First-principles data

With GFN1-xTB (tight binding), we obtain for rutile ruthenia (+1% uniaxial strain along [001]) a V/N of 10.6 Å^3/atom. Measurements on unstrained RuO2 (P42/mnm) find a volume of 10.46 Å³/atom (diffraction).
With GGA-PBEsol, we obtain for AgTi (I41/amd) a V/N of 16.6 Å^3/atom. In the lab, AgTi (P4/mmm) shows a volume of 17.17 Å³/atom (diffraction).